With SCAN, we obtain for CuAl3 [C2/m, monoclinic] a mean density of states in a window of roughly ±0.2 eV centred on EF of 0.340 states/eV per atom and an average Fermi velocity of 11.19 10⁵ m/s.

In the lab, unstrained Fe3Ga (Fm-3m) shows an ordered moment of 1.7 μB (for Fe). Calculations on D019 Fe3Ga [P63/mmc] (+1.6% biaxial strain in the (10-10) plane) with GGA-PBEsol yield a mean density of states in a window of roughly ±0.2 eV centred on EF of 0.724 states/eV per atom, a spin polarization P close to the Fermi level of -5.16 %, a maximum site-projected spin moment of 2.249 Bohr magnetons, a ΔE vs. the undeformed cell of 4.989 meV atom⁻¹ and a mean biaxial stress (tension positive) of 4.496 GPa.

With r²SCAN, we obtain for HfIr2Ga [I4/mmm, tetragonal] (-2.4% equibiaxial strain in (001), other strain components zero) a mean density of states in a window of roughly ±0.2 eV centred on EF of 0.221 states/eV per atom, an average Fermi velocity of 9.275 10⁵ m/s, a ΔE vs. the undeformed cell of 31.29 meV atom⁻¹ and a mean biaxial stress (tension positive) of -14.13 GPa.

Calculations on Sr2CuAl [R3m, rhombohedral] with HISS+SOC yield a mean density of states in a window of roughly ±0.2 eV centred on EF of 0.703 states/eV per atom and an average Fermi velocity of 4.217 10⁵ m/s.

With GGA-PBEsol, we obtain for La2Cu3Si [Pmm2, orthorhombic] a mean density of states in a window of roughly ±0.2 eV centred on EF of 0.620 states/eV per atom, a Voigt–Reuss–Hill shear modulus of 22.57 GPa, an E_VRH of 61.91 GPa, a Drude ħω_p (rms average over x, y and z) of 3.119 eV, a ⟨ρλ⟩ (orientational average) of 19.04 10⁻¹⁶ Ω m² and a Hill-averaged Poisson ratio of 0.371.

With GGA-PBEsol, we obtain for ScAu2Sn [I4/mmm, tetragonal] a mean density of states in a window of roughly ±0.2 eV centred on EF of 0.356 states/eV per atom, an average Fermi velocity of 8.782 10⁵ m/s, an elastic stiffness constant C11 of 156.6 GPa, an elastic stiffness constant C12 of 69.11 GPa, an elastic stiffness constant C13 of 112.8 GPa and an elastic stiffness constant C33 of 112.5 GPa.

With r²SCAN, we obtain for Zr2Fe2Al [Immm, orthorhombic] ([100] axis strained uniaxially by -1.5%) a mean density of states in a window of roughly ±0.2 eV centred on EF of 0.655 states/eV per atom, a ΔE vs. the undeformed cell of 1.428 meV atom⁻¹ and a uniaxial stress σ (positive in tension) of -1.859 GPa.

Calculations on SnZn4Se2Te3 [R3m, rhombohedral] with GGA-PBEsol yield a mean density of states in a window of roughly ±0.2 eV centred on EF of 0.162 states/eV per atom.

With r²SCAN, we obtain for platinum ditelluride (PtTe2) [Pnnm, orthorhombic] a mean density of states in a window of roughly ±0.2 eV centred on EF of 0.655 states/eV per atom.

With HSE, we obtain for MgNbAl4 [F-43m, cubic] a mean density of states in a window of roughly ±0.2 eV centred on EF of 0.540 states/eV per atom.

With r²SCAN, we obtain for TaIr3 [P63/mmc, hexagonal] (in the unit cell of TaNi3) a mean density of states in a window of roughly ±0.2 eV centred on EF of 0.247 states/eV per atom.

Calculations on Ag2Sb [Fm-3m] (on the lattice of Rh2Sb) with HSEsol yield a mean density of states in a window of roughly ±0.2 eV centred on EF of 0.250 states/eV per atom and an average Fermi velocity of 13.67 10⁵ m/s.